Simulation summary

1. ordered CaBr0.5I1.5 [P3m1, no. 156], using the Pb2BrI3 cell parameters: r2SCAN+D3(BJ) computed minimum direct band gap 4.761 eV
2. ordered Ga0.5Al0.5N [P3m1, no. 156], (0001)-plane biaxial strain: +3%: HSE06@PBE computed minimum direct band gap 3.730 eV
3. LuTaCl8 [P2, no. 3]: PBEsol computed minimum direct band gap 1.847 eV
4. wurtzite zinc sulfide [P63mc, no. 186], (11-20)-plane biaxial strain: -3.6%: GW (G0W0 from PBE) computed minimum direct band gap 3.325 eV [observed: unstrained ZnS (2H, P63mc): band gap = 3.91 eV (2 K, gap at Gamma)]
5. ordered AgCl0.5Br0.5 [R-3m, no. 166], (0001)-plane biaxial strain: -1.5%: WC computed minimum direct band gap 0.574 eV
6. Lu2PCl2Br [P2/m, no. 10]: HSE06 computed minimum direct band gap 2.748 eV
7. ordered In0.5Al0.5P [P3m1, no. 156], using the GaAlP2 cell parameters: GW (G0W0 from PBEsol) computed minimum direct band gap 2.677 eV [observed: In0.5Al0.5P (alloy, F-43m): smallest direct gap = 2.69 eV (film, 5 K)]
8. Ge4SSe2Te [Pm, no. 6], uniaxial strain ε = +1.5% along [010]: HSE06@PBE computed minimum direct band gap 0.868 eV
9. LaLuAl2O6 [P-3m1, no. 164]: HSE06 computed minimum direct band gap 5.266 eV
10. MgZnO2 [Pmc21], +4.5% shear strain between [001] and [100]: HSE06@PBE computed minimum direct band gap 3.796 eV [observed: MgZnO2 (alloy, P63mc): band gap = 4.5 eV (film)]
11. ordered Sn0.25Si0.75C [Amm2, no. 38], uniaxial strain ε = +0.8% along [100]: LDA computed minimum direct band gap 1.326 eV
12. LiAgCl2 [R-3m, no. 166]: PBE+D3(BJ) computed minimum direct band gap 2.931 eV
13. SnGeSi6O16 [C2, no. 5], (010)-plane biaxial strain: +2%: PBE+D3(BJ) computed minimum direct band gap 3.964 eV
14. Pb5Ge3O8 [Cm, no. 8]: rev-vdW-DF2 computed minimum direct band gap 0.794 eV
15. ordered Mg0.25Zn0.75O [Cm, no. 8], (100) in-plane biaxial strain of +2.4%, no out-of-plane cell relaxation: HSE06@PBE computed minimum direct band gap 2.993 eV [observed: Mg0.25Zn0.75O (alloy, P63mc): band gap = 3.83 eV (film, optical absorption)]
16. zinc silicon nitride [R-3m, no. 166]: r2SCAN computed minimum direct band gap 3.427 eV
17. GeZnO2 [P21/m, no. 11]: HSE06 computed minimum direct band gap 2.504 eV
18. Zn2Sc2O5 [P63/mmc], -1.5% biaxial strain in the (11-20) plane: PBEsol computed minimum direct band gap 2.484 eV
19. Li2BiSbO6 [P4/m, no. 83]: HSEsol computed minimum direct band gap 1.407 eV
20. Mg3ZnS3Se [Pmm2]: WC computed minimum direct band gap 2.603 eV
21. Zr3Ge3N8 [R3, no. 146]: PBEsol computed minimum direct band gap 2.328 eV
22. Li3Cl2F [I4/mmm, no. 139]: HSE06@PBE computed minimum direct band gap 7.745 eV
23. SnZnO2 [P4mm, no. 99]: LDA+U computed minimum direct band gap 1.792 eV
24. calcite-type aluminum orthoborate [R-3c, no. 167]: PW91 computed minimum direct band gap 6.019 eV
25. cinnabar mercury telluride [P3121, no. 152]: WC computed minimum direct band gap 0.783 eV [observed: HgTe (zincblende, F-43m): band gap = 0.0 eV (298 K, zero-gap, direct)]
26. SnGeHf2O8 [Cmm2, no. 35], under 4 GPa: PBE0 computed minimum direct band gap 4.924 eV
27. InLiP2O6 [C2, no. 5]: PBE0@PBE computed minimum direct band gap 4.846 eV
28. titanium disulfide [P-3m1, no. 164], using the HfS2 cell parameters: PBE+D3(BJ) computed minimum direct band gap 0.297 eV
29. ordered Ge0.75Si0.25 [Cm, no. 8], (001)-plane biaxial strain: -1.5%: HSE06@PBE computed minimum direct band gap 0.870 eV
30. Al3AsSb2 [P3m1]: HSE06 computed minimum direct band gap 1.017 eV
31. Ga4TeSe2S [P3m1, no. 156]: PBE+D3(BJ) computed minimum direct band gap 0.383 eV
32. wurtzite indium phosphide, uniaxial ε_[0001] = +4.5%, ε_⊥ = 0: r2SCAN computed minimum direct band gap 0.654 eV [observed: InP (P63mc): band gap = 1.42 eV (nanostructure, 300 K, photoluminescence)]